Computed values

1. cubic TiAg2Al (Fm-3m, cubic): DFT-r2SCAN (remark: without LO-TO splitting) highest optical phonon frequency at Γ 232 cm-1
2. orthorhombic MgAgAsO4 (Cmcm, orthorhombic): MACE-MPA-0+D3(BJ) (machine-learned potential) (remark: without LO-TO splitting) highest optical phonon frequency at Γ 855 cm-1
3. ZnMg3S3Se (R3m), +1.5% biaxial strain in the (11-20) plane: DFT-PBEsol (remark: without LO-TO splitting) highest optical phonon frequency at Γ 381 cm-1
4. tetragonal MoZn2Al (P4/mmm, tetragonal), [100], [001] shear strain component = +4.5%: DFT-HSE06 (remark: without LO-TO splitting) highest optical phonon frequency at Γ 338 cm-1
5. delafossite copper indium oxide: DFT-r2SCAN (remark: without LO-TO splitting) highest optical phonon frequency at Γ 669 cm-1 [measured: highest zone-centre phonon 678 cm⁻¹ (3-layer polytype, powder, Raman)]
6. rhombohedral Sn2AsI (R-3m, rhombohedral): PET-OMAD-S (machine-learned potential) (remark: without LO-TO splitting) highest optical phonon frequency at Γ 121 cm-1
7. trigonal HfZr4VN6 (P3m1, trigonal): PET-OMat-S (machine-learned potential) (remark: not the ground state; without LO-TO splitting) highest optical phonon frequency at Γ 519 cm-1
8. rhombohedral Ba2Pt3 (R-3m, rhombohedral): MACE-MPA-0 (machine-learned potential) (remark: without LO-TO splitting) highest optical phonon frequency at Γ 138 cm-1
9. cubic Li6PO5I (F-43m, cubic): r2SCAN+D4 (remark: without LO-TO splitting) highest optical phonon frequency at Γ 1022 cm-1
10. monoclinic Ag6Si (C2/m, monoclinic): DFT-r2SCAN (remark: without LO-TO splitting) highest optical phonon frequency at Γ 263 cm-1
11. tetragonal In2Al2P3As (P-4m2, tetragonal), -1.5% uniaxial deformation along [110]: DFT-HSE06 (remark: without LO-TO splitting) highest optical phonon frequency at Γ 429 cm-1
12. tetragonal ZnHg4Se2Te3 (I-4m2, tetragonal): DFT-PBEsol (remark: without LO-TO splitting) highest optical phonon frequency at Γ 178 cm-1
13. orthorhombic Ta2MoO8 (Cmm2, orthorhombic): DFT-PBEsol (remark: without LO-TO splitting) highest optical phonon frequency at Γ 952 cm-1
14. hexagonal Hf4AuN2S (P-6m2, hexagonal): DFT-PBEsol (remark: without LO-TO splitting) highest optical phonon frequency at Γ 527 cm-1
15. La2Cu2Sn (Cmmm): DFT-r2SCAN (remark: without LO-TO splitting) highest optical phonon frequency at Γ 158 cm-1
16. BaAlSb2O8 (P-3m1): DFT-HSE06 (remark: without LO-TO splitting) highest optical phonon frequency at Γ 886 cm-1